According to r2SCAN meta-GGA, Sc3As2 (Pnma) has a cell parameter a of 7.141 Å, a b-axis lattice constant of 3.878 Å, a cell parameter along the c axis of 14.77 Å, a crystal density of 4.623 g cm⁻³, a mean nearest-neighbor separation of 2.695 Å and a minimum interatomic distance of 2.677 Å. When it is measured, a = 10.375, b = 3.806, c = 10.375 Å (diffraction, on the paper's own axes).
At the DFT (PBEsol) level, zinc replacing aluminum in Fe7Al (I4/mmm, No. 139) (1 out of 4) shows a cell parameter a of 3.959 Å, a cell parameter along the c axis of 11.33 Å, an average bond length at the dopant site (8 nearest neighbors) of 2.459 Å and an atomic volume change ΔΩ/Ω_0 of 0.368 %.
According to r2SCAN meta-GGA, germanium replacing titanium in dititanium carbide (Fd-3m, No. 227) (1 out of 32) has a cell parameter a of 8.605 Å, an average bond length at the dopant site (3 nearest neighbors) of 2.168 Å and an atomic volume change ΔΩ/Ω_0 of -0.514 %.
At the r2SCAN meta-GGA level, zirconium replacing niobium (7-fold site) in Nb2B3 (Cmcm, No. 63) (12.5% Zr-doped) shows a cell parameter a of 3.332 Å, a b-axis lattice constant of 19.63 Å, a cell parameter along the c axis of 3.136 Å, an average bond length at the dopant site (7 nearest neighbors) of 2.457 Å and an atomic volume change ΔΩ/Ω_0 of 1.711 %.
At the r2SCAN meta-GGA level, sodium replacing zirconium (8-fold site) in Zr3GeO8 (I-42m, No. 121) (1 out of 6) shows a cell parameter a of 5.122 Å, a cell parameter along the c axis of 10.23 Å, an average bond length at the dopant site (8 nearest neighbors) of 2.374 Å and an atomic volume change ΔΩ/Ω_0 of 1.628 %.
According to r2SCAN+rVV10, yttrium replacing antimony (site 1 of 2) in GST124 (R3m, No. 160) (1 out of 8) has a cell parameter a of 4.226 Å, a cell parameter along the c axis of 43.18 Å, an average bond length at the dopant site (6 nearest neighbors) of 3.061 Å and an atomic volume change ΔΩ/Ω_0 of 0.836 %.
According to r2SCAN+D3(BJ), ZrMoS2Te2 (Cm, No. 8) has a cell parameter a of 13.21 Å, a b-axis lattice constant of 3.516 Å, a cell parameter along the c axis of 6.174 Å, a crystal density of 5.945 g cm⁻³, a mean nearest-neighbor separation of 2.564 Å and a conventional unit-cell parameter β of 99.37 degrees.
At the r2SCAN+D3(BJ) level, Te substituting for S (site 2 of 3) in HfSn2S3Se3 (P3m1) (1 in 12) shows a cell parameter a of 3.741 Å, a cell parameter along the c axis of 18.48 Å, an average bond length at the dopant site (3 nearest neighbors) of 2.857 Å and an atomic volume change ΔΩ/Ω_0 of 2.288 %.
At the r2SCAN meta-GGA level, V3Cr5 (Cmmm) shows a cell parameter a of 5.761 Å, a b-axis lattice constant of 8.134 Å and a cell parameter along the c axis of 4.069 Å.
According to r2SCAN meta-GGA, TiMo2TaSi4 (Pmm2) has a cell parameter a of 3.118 Å, a b-axis lattice constant of 7.961 Å and a cell parameter along the c axis of 4.781 Å.
At the r2SCAN meta-GGA level, S substituting for Se (next to 3 Cu and 1 Ge) in Cu2GeSe3 (Cmc21) (1 in 18) shows a cell parameter a of 11.68 Å, a b-axis lattice constant of 6.771 Å, a cell parameter along the c axis of 6.482 Å, an average bond length at the dopant site (4 nearest neighbors) of 2.268 Å and an atomic volume change ΔΩ/Ω_0 of -0.902 %.
According to r2SCAN meta-GGA, arsenic replacing tin (next to 6 Nb and 6 Sn) in Nb3TiC2Sn2 (P3m1, No. 156) (1 out of 8) has a cell parameter a of 3.254 Å, a cell parameter along the c axis of 13.50 Å, an average bond length at the dopant site (12 nearest neighbors) of 3.056 Å and an atomic volume change ΔΩ/Ω_0 of -1.271 %.
According to r2SCAN meta-GGA, In5GaP4As2 (P3m1, No. 156) has a cell parameter a of 4.162 Å and a cell parameter along the c axis of 20.55 Å.
According to HSE06 hybrid DFT, β-cesium lead bromide has a cell parameter a of 8.269 Å, a cell parameter along the c axis of 6.036 Å, a crystal density of 4.665 g cm⁻³, a mean nearest-neighbor separation of 3.157 Å and an average distance d_avg from Pb to the 6 nearest atoms of 3.011 Å. When CsPbBr3 (orthorhombic, Pnma) is measured, the density is 4.86 g/cm³.
At the DFT (PBEsol) level, silver thioarsenate (Pmn2_1, No. 31) shows a cell parameter a of 7.738 Å, a b-axis lattice constant of 6.869 Å and a cell parameter along the c axis of 6.541 Å. When it is measured, a = 7.801, b = 6.973, c = 6.567 Å (diffraction, on the paper's own axes).
At the HSE06 hybrid DFT level, MgCd3Zn2Se6 (P3m1) shows a cell parameter a of 4.209 Å and a cell parameter along the c axis of 20.80 Å.
According to r2SCAN meta-GGA, Co2ZnAl3 (P4/mmm, No. 123) has a cell parameter a of 2.908 Å, a cell parameter along the c axis of 8.875 Å, a crystal density of 5.846 g cm⁻³, a mean nearest-neighbor separation of 2.478 Å and a minimum interatomic distance of 2.419 Å.
According to HSE06 hybrid DFT, monocalcium aluminate (P2_1/m, No. 11) has a cell parameter a of 5.548 Å, a b-axis lattice constant of 3.767 Å, a cell parameter along the c axis of 7.044 Å and a conventional unit-cell parameter β of 101.4 degrees. In the lab, it shows a = 5.556, b = 3.763, c = 7.056 Å (on the paper's own axes).
According to r2SCAN meta-GGA, indium replacing silicon in wurtz-kesterite copper zinc silicon sulfide (1 out of 4) has a cell parameter a of 6.167 Å, a b-axis lattice constant of 6.428 Å, a cell parameter along the c axis of 9.666 Å, an average bond length at the dopant site (4 nearest neighbors) of 2.442 Å and an atomic volume change ΔΩ/Ω_0 of 2.743 %.
At the r2SCAN meta-GGA level, Pb substituting for Ge (site 4 of 12) in Ge3Si (R3m) (1 in 36) shows a cell parameter a of 3.985 Å, a cell parameter along the c axis of 78.06 Å, an average bond length at the dopant site (4 nearest neighbors) of 2.620 Å and an atomic volume change ΔΩ/Ω_0 of 1.392 %.
At the HSE06 hybrid DFT level, K3PdH5 (P4/mbm, No. 127) shows a cell parameter a of 7.407 Å and a cell parameter along the c axis of 5.819 Å. Experimentally, K3PdH5 (P4/mbm) has a = 7.432, c = 5.811 Å (diffraction).
At the r2SCAN meta-GGA level, sulfur replacing phosphorus in BaSrAg2P2 (P-3m1, No. 164) (1 out of 8) shows a cell parameter a of 4.450 Å, a cell parameter along the c axis of 8.681 Å, an average bond length at the dopant site (3 nearest neighbors) of 2.739 Å and an atomic volume change ΔΩ/Ω_0 of 0.434 %.
According to r2SCAN meta-GGA, Mg2Pb3Se3Te2 (Imm2) has a cell parameter a of 4.254 Å, a b-axis lattice constant of 6.155 Å, a cell parameter along the c axis of 21.62 Å, a crystal density of 6.820 g cm⁻³, a mean nearest-neighbor separation of 2.923 Å and an average distance d_avg from Te to the 6 nearest atoms of 3.120 Å.
At the r2SCAN meta-GGA level, Sn4Ge11Si (P3m1, No. 156) shows a cell parameter a of 4.148 Å and a cell parameter along the c axis of 27.49 Å.
At the r2SCAN meta-GGA level, Cl substituting for Se in MgCd3SeTe3 (Amm2) (1 in 4) shows a cell parameter a of 4.595 Å, a b-axis lattice constant of 9.109 Å, a cell parameter along the c axis of 12.86 Å, an average bond length at the dopant site (4 nearest neighbors) of 2.848 Å and an atomic volume change ΔΩ/Ω_0 of 1.383 %.
According to DFT (PBEsol), Ni2In2Bi (P3m1, No. 156) has a cell parameter a of 4.395 Å, a cell parameter along the c axis of 11.28 Å, a crystal density of 9.789 g cm⁻³, a mean nearest-neighbor separation of 2.650 Å and a minimum interatomic distance of 2.594 Å.
At the r2SCAN meta-GGA level, Bi substituting for Nb (site 1 of 2) in Ta3Nb4N7 (I4/mmm) (12.5% Bi) shows a cell parameter a of 3.039 Å, a cell parameter along the c axis of 34.99 Å, an average bond length at the dopant site (6 nearest neighbors) of 2.710 Å and an atomic volume change ΔΩ/Ω_0 of 7.733 %.
According to r2SCAN meta-GGA, bismuth replacing antimony in Sr4SbTe3 (Pm-3m, No. 221) (1 out of 4) has a cell parameter a of 6.718 Å, an average bond length at the dopant site (6 nearest neighbors) of 3.409 Å and an atomic volume change ΔΩ/Ω_0 of 0.280 %.
According to r2SCAN meta-GGA, Se substituting for P in Ga3AlP2Sb2 (C2) (1 in 8) has a cell parameter a of 12.88 Å, a b-axis lattice constant of 5.850 Å, a cell parameter along the c axis of 5.850 Å, an average bond length at the dopant site (4 nearest neighbors) of 2.567 Å and an atomic volume change ΔΩ/Ω_0 of 1.641 %.
According to DFT (PBEsol), a (110)-cut slab of TaPt5 (roughly 14 Å in thickness, corresponding to a {311} face of the cubic parent) has a cell parameter a of 4.864 Å, a b-axis lattice constant of 5.589 Å, a mean nearest-neighbor separation of 2.690 Å and a height difference Δz between the highest and lowest atoms of 12.76 Å.
According to r2SCAN meta-GGA, Na substituting for Zr (site 1 of 2) in Zr3In (I4/mmm) (1 in 27) has a cell parameter a of 4.391 Å, a cell parameter along the c axis of 9.340 Å, an average bond length at the dopant site (12 nearest neighbors) of 3.199 Å and an atomic volume change ΔΩ/Ω_0 of -0.117 %.
According to r2SCAN meta-GGA, CrB-type manganese monoboride has a cell parameter a of 2.973 Å, a b-axis lattice constant of 7.623 Å and a cell parameter along the c axis of 2.945 Å. Measurements on MnB (Cmcm) find a = 3.01, b = 7.639, c = 2.942 Å (single crystal, single-crystal X-ray diffraction, on the paper's own axes).